Simulation summary

Compound, Symmetry, Case, Functional, Remark, Calculated bandgap [eV], experiment
AlInZnSeTe3, P1, -, DFT-HSE06, -, 2.1, -
Ga3Sc5N8, Pmmm, on the lattice of Sc5In3N8, r2SCAN0, -, 2.9, -
AuCaO2, C2/m, on the lattice of SrAuO2, SCAN0, -, 3.5, -
Zr3SiSe, Cmcm, "+2.4% biaxial strain in the (001) plane, other dimensions held", HISS, -, 0.0, -
RbCsSF6, P3m1, -, OFR2, -, 4.1, -
Ba3MgAg2, P4/mmm, on the lattice of Ca3MgAg2, AM05, -, 0.0, -
Li2Cs3I5, Imm2, -, DFT (LDA), -, 3.4, -
Bi2Li5Cs, P3m1, -, DFT-HSE06, -, 0.3, -
Nb5Ge, P2/m, -, DFT-HSE06, -, 0.0, -
Zn2BeSe3, Imm2, on the lattice of BeZn2S3, optPBE-vdW, -, 2.5, -
zinc aluminum sulfide, R-3m, -, HSE06+D3(BJ), -, 2.4, "ZnAl2S4 (spinel, Fd-3m): band gap = 3.42 eV"
WMo3N2, Pmm2, +1% uniaxial strain along [001], MN15-L, -, 0.0, -
AuSr2As, Fm-3m, -, B1WC, -, 1.0, -
CdPb3SSe3, Imm2, -0.5% biaxial strain in the (001) plane, mTASK, -, 1.6, -
zinc-blende magnesium telluride, -, +6.75% shear strain between [001] and [110], DFT-HSE06, -, 3.0, unstrained MgTe (F-43m): band gap = 3.5 eV (quoted in the Experimental column of Table 1)
Ru3Si2, P-3m1, -, SCAN, -, 0.0, -
Na2SnGeCl6, R3, -, mBEEF, -, 4.4, -
InRh3Ca2, R-3m, -, PBEsol+SOC, -, 0.0, -
chalcopyrite CuInS2, I-42d, +3% biaxial strain in the (001) plane, SOGGA, -, 0.0, "unstrained CuInS2 (chalcopyrite, I-42d): band gap = 1.55 eV (single crystal, 4.2 K, photoluminescence)"
AlGa4Sb2As3, R3m, -, B3LYP, -, 0.4, -
CsPbBr3, I4/mcm, +1.6% biaxial strain in the (110) plane, DFT-HSE06, -, 2.5, -
BiYRb2S4, P2/m, at 4 GPa, DFT-PBEsol, -, 2.1, -
β1-AlCu3, -, -, OFR2, -, 0.0, -
GaBa, R-3m, -, DFT-HSE06, -, 0.0, -
Cu3Si2, C2/m, on the lattice of Cu3Ga2, HISS+SOC, -, 0.0, -
Pt2NbTaS6Se2, Cm, "-4.5% biaxial strain in the (001) plane, other dimensions held", HSE06+D3(BJ), -, 0.0, -
YCsSTe, R3m, -, r2SCANh, -, 2.1, -
Ag4KNBr2, R-3m, -, DFT-HSE06, -, 0.0, -
LuO3, Cmcm, -, optB88-vdW, -, 0.0, -
SnCu6TeSe4S4, Imm2, -, DFT-HSE06, doubtful, 0.5, -
ZnKAs, P6_3/mmc, -, r2SCAN+D3(BJ), -, 1.0, -
PdNiTi4, Cmmm, on the lattice of Ti4PdAu, DFT-HSE06, -, 0.0, -